Simulation summary

stephanite (Ag5SbS4) | rVV10 | unit-cell edge length a: 7.901 Å | b: 12.507 Å | unit-cell parameter c: 8.850 Å [experiment: a = 7.833, b = 12.458, c = 8.527 Å (diffraction, on the paper's own axes)]
Ba2ZnSi2O7 in C2/c | HSE06 | unit-cell edge length a: 8.450 Å | b: 10.753 Å | unit-cell parameter c: 8.466 Å | lattice parameter β: 110.86 °
chalcopyrite ZnSiP2 in I-42d | MS2 | unit-cell edge length a: 5.367 Å | unit-cell parameter c: 10.437 Å [experiment: a = 5.4, c = 10.441 Å (chalcopyrite, 298 K)]
fcc Sr | revTPSS | unit-cell edge length a: 6.007 Å [experiment: a = 6.085 Å (α, fcc)]
SmScO3 in Pnma | LDA | unit-cell edge length a: 5.701 Å | b: 7.835 Å | unit-cell parameter c: 5.433 Å [experiment: a = 5.762, b = 7.967, c = 5.534 Å (diffraction, on the paper's own axes)]
AgPd(IO3)3 in P-1 | LDA | unit-cell edge length a: 7.399 Å | b: 7.710 Å | unit-cell parameter c: 7.989 Å | angle between the b and c axes: 63.91 ° | lattice parameter β: 77.98 ° | lattice angle γ: 83.30 °
gahnite (ZnAl2O4) | r2SCAN0 | unit-cell edge length a: 8.029 Å [experiment: a = 8.089 Å (spinel, powder)]
spinel CdIn2S4 | PBE | unit-cell edge length a: 11.015 Å [experiment: a = 10.797 Å (spinel)]
rock-salt SrO in Fm-3m | revPBE+D3 | unit-cell edge length a: 5.155 Å [experiment: a = 5.156 Å (cubic)]
Bi6Cu3S10I in Pnma | r2SCANh | unit-cell edge length a: 17.592 Å | b: 3.998 Å | unit-cell parameter c: 27.468 Å [experiment: a = 17.476, b = 4.008, c = 27.391 Å (296 K, diffraction, on the paper's own axes)]
1T-CrTe2 in P-3m1 | HSE06+D3 (remark: D3 may have made this false) | unit-cell edge length a: 3.782 Å | unit-cell parameter c: 5.778 Å [experiment: a = 3.788, c = 6.103 Å (powder X-ray diffraction)]
cubic BaF2 in Fm-3m | r2SCAN+D3 | unit-cell edge length a: 6.177 Å [experiment: a = 6.196 Å (fluorite, 298 K)]
CaMg2 in P63/mmc | HSE06 | unit-cell edge length a: 6.220 Å | unit-cell parameter c: 10.211 Å [experiment: a = 6.23 Å (hP12)]
rutile MgF2 in P42/mnm | r2SCAN | unit-cell edge length a: 4.610 Å | unit-cell parameter c: 3.036 Å [experiment: a = 4.65, c = 3.07 Å (C4 (rutile) type)]
2-MnP4 in P-1 | BLYP | unit-cell edge length a: 5.216 Å | b: 5.964 Å | unit-cell parameter c: 5.979 Å | angle between the b and c axes: 107.02 ° | lattice parameter β: 115.79 ° | lattice angle γ: 93.54 ° [experiment: a = 5.861, b = 5.104, c = 5.836 Å (diffraction, on the paper's own axes)]
hexagonal TaB2 | optB86b-vdW | unit-cell edge length a: 3.094 Å | unit-cell parameter c: 3.318 Å [experiment: a = 3.096, c = 3.224 Å (polycrystal, X-ray diffraction)]
tetragonal LaOCl in P4/nmm | optB86b-vdW | unit-cell edge length a: 4.095 Å | unit-cell parameter c: 6.896 Å [experiment: a = 4.109, c = 6.865 Å (PbFCl type)]
Bi2O2Se in I4/mmm | AM05 | unit-cell edge length a: 3.878 Å | unit-cell parameter c: 12.189 Å [experiment: a = 3.88, c = 12.16 Å (tetragonal layered)]
chalcopyrite ZnSnAs2 | HSE06 | unit-cell edge length a: 5.885 Å | unit-cell parameter c: 11.785 Å [experiment: a = 5.851, c = 11.704 Å (chalcopyrite, 298 K)]
tetragonal Heusler Rh2FeSn | vdW-DF2 | unit-cell edge length a: 4.272 Å | unit-cell parameter c: 7.266 Å [experiment: a = 4.15, c = 6.912 Å (tetragonally distorted Heusler, 293 K)]
CuAl2-type Zr2Ni | PBEsol | unit-cell edge length a: 6.423 Å | unit-cell parameter c: 5.144 Å [experiment: a = 6.49, c = 5.27 Å (CuAl2 type)]
cubic Laves phase ScIr2 | r2SCAN | unit-cell edge length a: 7.358 Å [experiment: a = 7.348 Å (C15)]
K2O2 in Cmce | revPBE | unit-cell edge length a: 6.952 Å | b: 7.219 Å | unit-cell parameter c: 6.672 Å [experiment: a = 6.736, b = 7.001, c = 6.479 Å (diffraction, on the paper's own axes)]
rutile-type OsO2 | r2SCAN+D3 | unit-cell edge length a: 4.457 Å | unit-cell parameter c: 3.190 Å [experiment: a = 4.5, c = 3.184 Å (rutile, Guinier X-ray diffraction)]
Cu3Au-type CrPt3 | r2SCAN+D4 | unit-cell edge length a: 3.889 Å [experiment: a = 3.874 Å (quoted Cr-Cr distance along the cube edge)]
CoP2 in P21/c | MS2 | unit-cell edge length a: 5.522 Å | b: 5.541 Å | unit-cell parameter c: 5.587 Å | lattice parameter β: 114.99 ° [experiment: a = 5.55, b = 5.54, c = 5.61 Å (powder, on the paper's own axes)]
LiMgPO4 in Pnma | r2SCANh | unit-cell edge length a: 10.094 Å | b: 5.876 Å | unit-cell parameter c: 4.667 Å [experiment: a = 10.147, b = 5.909, c = 4.692 Å (diffraction, on the paper's own axes)]
Pd2TiIn in Fm-3m | vdW-DF2 | unit-cell edge length a: 6.631 Å [experiment: a = 6.365 Å]
NdIr2 in Fd-3m | r2SCAN+D3 | unit-cell edge length a: 7.616 Å [experiment: a = 7.605 Å (diffraction)]
W10O29 in P2/m | BEEF-vdW | unit-cell edge length a: 12.280 Å | b: 3.801 Å | unit-cell parameter c: 23.919 Å | lattice parameter β: 94.97 ° [experiment: a = 12.08, b = 3.782, c = 23.62 Å (polycrystal, powder X-ray diffraction, on the paper's own axes)]
antifluorite Mg2Pb | vdW-DF3-opt2 | unit-cell edge length a: 6.867 Å [experiment: a = 6.836 Å (antifluorite, 298 K)]
CaBi2 in Cmcm | revTPSS | unit-cell edge length a: 4.758 Å | b: 16.928 Å | unit-cell parameter c: 4.521 Å [experiment: a = 4.697, b = 17.069, c = 4.613 Å (diffraction, on the paper's own axes)]